Computed values

compound & space group & experimental value & theory & V/N [Å3/atom] \\
\hline
IrB & P63/mmc & - & DFT-r2SCAN & 10 \\
PdZrTe2 & P3m1 & - & DFT-r2SCAN & 27 \\
Sc2TiO5 & P21/m & - & DFT-HSE06 & 12 \\
TlInP2 & R3m & - & DFT-r2SCAN & 27 \\
YGaO3 & Pnma & - & r2SCAN+rVV10 & 12 \\
Sc3Mn4Fe14In4Sn14 & Amm2 & - & DFT-r2SCAN & 17 \\
TiNbTe4 & C2/m & - & r2SCAN+D4 & 28 \\
Cu6Te3S & R3c & - & r2SCAN+rVV10 & 19 \\
Cs4Fe5Ge4Si3O24 & P-1 & - & r2SCAN+U & 17 \\
BaHf2S4 & P21/m & - & DFT-r2SCAN & 25 \\
LiCu2SbS4 & I-4 & - & HSE06+D3 & 19 \\
Ba2AgBr3 & P21/m & - & r2SCAN+rVV10 & 34 \\
wittichenite BiCu3S3 & - & volume = 19.26 Å³/atom (diffraction) & DFT-r2SCAN & 19 \\
Sc2Ta2W3Re2 & I4/mmm & - & DFT-r2SCAN & 18 \\
PrNiGe2 & Cmcm & - & DFT-r2SCAN & 19 \\
Ca5Nb35C39 & P4/m & - & DFT (LDA) & 11 \\
Ir4SiTe7 & R3 & - & DFT-r2SCAN & 22 \\
MgBe4TeSe4 & P21 & - & r2SCAN+rVV10 & 20 \\
HfNbBC & Cmcm & - & DFT-r2SCAN & 12 \\
Ti3SnC & Pm-3m & - & DFT-r2SCAN & 15 \\
3R-YCuO2 & - & - & DFT-r2SCAN & 15 \\
NbWC2 & P63/mmc & - & DFT-r2SCAN & 11 \\
Bi2SeS2 & Pnma & - & r2SCAN+rVV10 & 27 \\
K3NaNi4Si4O14 & P312 & - & r2SCAN+U & 11 \\
Mg6Zn14MoTe3O32 & C2 & - & DFT-HSE06 & 11 \\
Y2GeTe4 & R-3m & - & r2SCAN+D4 & 33 \\
MgAgAs-type ScAuSn & - & volume = 22.04 Å³/atom (diffraction) & DFT-r2SCAN & 22 \\
NaLi2Al3Sb2Te2Br2 & P3m1 & - & r2SCAN+rVV10 & 29 \\
NdNiO3 & Pnma & volume = 11.03 Å³/atom (diffraction) & r2SCAN+U & 11 \\
LiLa2YTa2O8F4 & P2/c & - & DFT-r2SCAN & 13 \\
TaAg55Al8 & P4/mmm & - & DFT-r2SCAN & 17 \\
HgZn2 & P-3m1 & - & DFT-r2SCAN & 18 \\